DFT results

At the PET-MAD-S 1.6 (machine-learned potential) level, monoclinic Sn2CdZnP2As2 in C2, monoclinic (uniaxial [001] strain of +1%) shows an average volume per atom of 25.5 Å³/atom.
At the r²SCAN level, orthorhombic Zr3As2O3 in Cmcm, orthorhombic shows an average volume per atom of 18.5 Å³/atom.
According to DFT-LDA, tetragonal BiIn in P4/nmm, tetragonal (under biaxial strain of +2.4% in the (001) plane) has an average volume per atom of 28.7 Å³/atom. Experiment gives unstrained BiIn (P4/nmm) a volume of 29.88 Å³/atom (diffraction).
At the rigid-ion Morse (force field) level, ilmenite-type MgGeO3 in R-3 (-2% uniaxial strain along [0001]) shows an average volume per atom of 9.8 Å³/atom. Experimentally, unstrained MgGeO3 (R-3) has a volume of 9.67 Å³/atom (diffraction).
At the r²SCAN-L level, Zr3Zn in Pm-3n shows an average volume per atom of 20.7 Å³/atom.
According to vdW-DF-C09, tetragonal Al2Pd2VTa in P-4m2, tetragonal has an average volume per atom of 17.3 Å³/atom.
At the GGA-PBEsol level, monoclinic NbLaO4 (under biaxial strain of -1% in the (010) plane) shows an average volume per atom of 13.4 Å³/atom. In experiments on unstrained NbLaO4 (C2/c), the volume is 13.95 Å³/atom (diffraction).
According to PET-OMat-S (machine-learned potential), orthorhombic In2Al2As3Bi in Pmm2, orthorhombic has an average volume per atom of 28.7 Å³/atom.
According to r²SCAN+rVV10+SOC, OsO4 in I-42m (at 4 GPa) has an average volume per atom of 13.0 Å³/atom. Experimentally, OsO4 (C2) at ambient pressure has a volume of 16.43 Å³/atom (diffraction).
According to r²SCAN, tetragonal SnHfO4 in I-4m2, tetragonal has an average volume per atom of 13.9 Å³/atom.
According to r²SCAN+D3(BJ), rhombohedral SnZrHfS6 in R3, rhombohedral has an average volume per atom of 22.9 Å³/atom.
According to OFR2, Ta2Al3Si in Fmmm has an average volume per atom of 19.9 Å³/atom.